Simulation summary

* Ca3PSb (Pmm2), (010) biaxial strain, ε = -0.75%: PBE (remark: without LO-TO splitting) highest zone-center phonon frequency 266 cm⁻¹
* GaAl2BN4 (P3m1): SevenNet-0 (machine-learned potential) formation energy -0.92 eV per atom
* SnSiO4 (P2_1): LDA (remark: doubtful) hole mass (harmonic mean over directions) 4.992 m_e
* tetragonal SrRuO3 (I4/mcm), uniaxially strained by -2.4% along [100]: PBEsol volume 11.8 Å³ per atom [measured: unstrained SrRuO3 (Pnma): volume = 12.08 Å³/atom (diffraction)]
* CdZnSn2O6 (R3): PBEsol formation energy -1.54 eV per atom
* H2SeO4 (P2_12_12_1), uniaxially strained by -0.5% along [010]: r2SCAN+D3(BJ) lattice constant a 4.568 Å, lattice constant b 8.031 Å, lattice constant c 8.238 Å, density 3.186 g/cm³, mean distance to the nearest neighbour 1.260 Å, shortest distance from O to its first shell of neighbours 1.012 Å [measured: H2SeO4 (P212121): a = 4.623, b = 8.181, c = 8.542 Å (diffraction, on the paper's own axes); unstrained H2SeO4 (P212121): density = 2.95 g/cm³ (288 K, printed as specific gravity)]
* B2 NiMn (Pm-3m): r2SCAN volume 12.4 Å³ per atom [measured: volume = 13.23 Å³/atom (diffraction)]
* D022 TaGa3, (001) biaxial strain, ε = +1%: PBE volume 16.4 Å³ per atom [measured: unstrained TaGa3 (I4/mmm): volume = 16.05 Å³/atom (diffraction)]
* Ba2ZrTiO6 (P4/mmm), +2% uniaxial strain along [110]: LDA mean transverse strain -0.481 %
* zinc-blende CdTe (F-43m), on the lattice of HgTe: CHGNet 0.3.0+D3(BJ) (machine-learned potential) (remark: without LO-TO splitting) highest zone-center phonon frequency 122 cm⁻¹ [measured: unstrained CdTe (F-43m): highest zone-centre phonon = 141 cm⁻¹ (Raman scattering)]
* zinc-blende AlP (F-43m), (110) biaxial strain, ε = +1%: GW (G₀W₀@PBE) calculated band gap 2.26 eV [measured: unstrained AlP (F-43m): band gap = 2.52 eV (0 K, indirect)]
* MoMnB2 (I4_1md): MACE-MPA-0 (machine-learned potential) bulk modulus 240 GPa
* SiO2 (P6222): non-SCC DFTB (tight binding) energy relative to the P6322 structure -6.35 meV/atom
* Bi3Te2Se (P3m1): PET-MAD-S 1.6+D3(BJ) (machine-learned potential) elastic constant C44 19.62 GPa, Poisson's ratio (Hill average) 0.295
* Sr2HfTiO6 (I4/m), -1% biaxial strain in the (001) plane: CHGNet 0.3.0 (machine-learned potential) volume 12.9 Å³ per atom
* CdZnSSe (P3m1), (0001) biaxial strain, ε = -2.25%: LDA (remark: without LO-TO splitting) highest zone-center phonon frequency 297 cm⁻¹